DFT results

formula & symmetry & system & measured & method & result \\
\hline
BaThTe4 & P21, No. 4 & - & - & r2SCAN+rVV10 & formation energy -1.5 eV per atom \\
spinel CuTi2S4 & Fd-3m & - & band gap 0 eV (a metal, no gap) & DFT (PBEsol) & computed bandgap 0.0 eV \\
ScAuGe & P63mc & - & - & HSE06 hybrid DFT & computed bandgap 0.0 eV \\
TiNb8Ga & R3m, No. 160 & - & - & r2SCAN meta-GGA & formation energy -0.1 eV per atom \\
CaGa4O7 & C2/c, No. 15 & - & volume 13.36 Å³/atom (diffraction) & r2SCAN+rVV10 & mean atomic volume 13 Å³/atom \\
orthorhombic cesium perchlorate & - & gap: G0W0 & - & the Bethe-Salpeter equation (on r2SCAN's bands) & Bethe-Salpeter binding energy E_b of the first singlet exciton 2.405 eV; energy spacing from the lowest singlet exciton (S_1) to the first nondark one 493 meV; ΔE_ST 606.8 meV \\
SrPd9Sn2P3 & P63/mmc & - & - & r2SCAN meta-GGA & formation energy -0.6 eV per atom \\
Ge2Te3Br4 & P-3m1, No. 164 & - & - & r2SCAN, averaged at 300 K & average effective mass of holes 0.70 m_e \\